formula  symmetry  case  measured  functional  remark  result
Al4CdAs4Se  R3m  -  -  hybrid DFT (HSE06)  -  computed least direct gap 2.34 eV; computed band gap with spin-orbit coupling 2.13 eV; density 4.16 g/cm³; energy above competing phases 13 meV/atom
NaYSe2O8  I-4  -  -  DFT (r2SCAN)  without LO-TO splitting  highest zone-center phonon frequency 857 cm⁻¹
Pd13Al2  P-1  (221) surface  -  DFT (PBEsol)  -  work function 5.19 eV
alpha-dibismuth trimolybdenum dodecaoxide  -  -  band gap 2.88 eV  hybrid DFT (HSE06)  -  computed band gap 3.69 eV
Fe4Zr4Si7  I4/mmm  -  -  DFT (r2SCAN)  -  formation energy -0.67 eV per atom
Ce2NiRu  P21/c  -  -  DFT (r2SCAN)  -  volume 20.2 Å³ per atom
PbBe2SiP4  I-4  -  -  DFT (r2SCAN)  -  electronic permittivity by r2SCAN 11.48
Mn5Si3O12  C2/c  -  Mn5Si3O12 (Ia-3d): volume 10.40 Å³/atom (diffraction)  DFT (r2SCAN)  -  volume 10.3 Å³ per atom
Ni12Mn3Sb  P4/mmm  -  -  DFT (r2SCAN)  -  density 8.91 g/cm³; energy above competing phases 12 meV/atom; cohesive energy 4.43 eV/atom; states at Fermi level 0.51 per eV per atom
barium copper tin selenide (BaCu2SnSe4)  Ama2  -  -  hybrid DFT (HSE06)  -  formation energy -0.91 eV per atom
GaMg2SbN4  Pmn2_1  -  -  a calculation of effective masses (r²SCAN on HSE06's structure, without spin-orbit coupling)  -  distance from the holes' edge to the other spin's 0.00 eV
Sn7Ti3O20  Cmmm  -  -  hybrid DFT (HSE06)  -  computed least direct gap 3.75 eV; computed band gap with spin-orbit coupling 3.75 eV; density 6.23 g/cm³; energy above competing phases 35 meV/atom